DFT-HSE06 gives YCu$_2$ScSe$_4$ (space group P3m1, trigonal) a calculated band gap E$_g$ of 1.8 eV.

r²SCAN+rVV10 predicts that the (0001) surface of CaHg2Cd2O4(OH)Cl (space group R-3m) has an ionization potential (semilocal DFT) of 8.06 eV and an electron affinity χ from a semilocal functional of 6.40 eV.

r²SCAN+rVV10 gives Fe$_3$Al$_2$Si$_3$ (space group P-1, triclinic) an average volume per atom of 12 Å³ per atom. In experiments on it, the volume is 12.54 Å³/atom (293 K, diffraction).

r²SCAN+rVV10 predicts that KHf12B16Bi7 (space group P3m1) has a bulk modulus B$_0$ of 62 GPa.

DFT-r2SCAN predicts that ordered In$_{0.5}$Al$_{0.5}$Cl$_2$ (space group I4$_1$/a, tetragonal) has an E$_{form}$ of -1.6 eV atom⁻¹.

r²SCAN+rVV10 gives Ta$_2$BSe$_2$ (space group R-3m, rhombohedral) an average volume per atom of 18 Å³ per atom.

DFT-r2SCAN gives CsTi$_{24}$O$_6$N$_{21}$ (space group C2/m, monoclinic) a bulk modulus B$_0$ of 142 GPa.

r²SCAN+U+rVV10 predicts that a (001)-oriented surface of NaNi$_2$CoO$_6$ (space group C2/m, monoclinic) (no spin) (remark: may be polar) has a surface formation energy of 1.1 J/m².

r²SCAN+rVV10 predicts that K$_4$NbAlAs$_4$ (space group I222, orthorhombic) has a net spin moment of 0.0 μ_B/atom.

DFT-r2SCAN gives Ta5Si4 (space group Pnma) (no spin) an average volume per atom of 16 Å³ per atom.

DFT-r2SCAN predicts that Mn$_5$Ge$_3$ (space group I4/mcm, tetragonal) has a maximum on-site magnetic moment of 3.54 μB, a magnetization of 0.00 T, a magnitude of the spin polarization at the Fermi level of 0.00 % and an energy of the lowest non-ferromagnetic order relative to the ferromagnetic state of -40 meV per magnetic atom. As measured, Mn5Ge3 (P63/mcm) has a saturation magnetisation of 1.343 T (bulk material). As measured, Mn5Ge3 (hexagonal Mn5Si3-type (D8_8), P63/mcm) has an ordered moment of 2.35 μB (powder, for Mn, 50 K, vibrating sample magnetometry).

DFT-r2SCAN gives AlVO$_4$ (aluminium vanadate) (space group P-1, triclinic) a volumetric mass density of 3.33 g/cm3, a ΔE vs. competing phases of -35 meV/atom and a cohesion energy of 6.13 eV atom⁻¹.

DFT-r2SCAN gives Ti8IrPt7Ge8 (space group F-43m) an E$_{form}$ of -0.9 eV atom⁻¹.

DFT-PBEsol predicts that a (01-11)-oriented surface of PbSiC$_2$ (space group P3m1, trigonal) (remark: may be polar) has a surface formation energy of 0.4 J/m².

DFT-r2SCAN gives RuB (space group P-6m2) a net spin moment of 0.0 μ_B/atom.

r²SCAN+U gives interstitial O in SrFe3(PO4)3 (space group Imma) a single-atom oxygen binding energy in the host of -1.00 eV, a volume change on inserting one O atom of 5.4 Å3, a Δμ$_{tot}$ of the cell upon incorporation of a single O atom of 0.00 μB and a magnitude of the volume change on inserting one O atom of 5.4 Å3.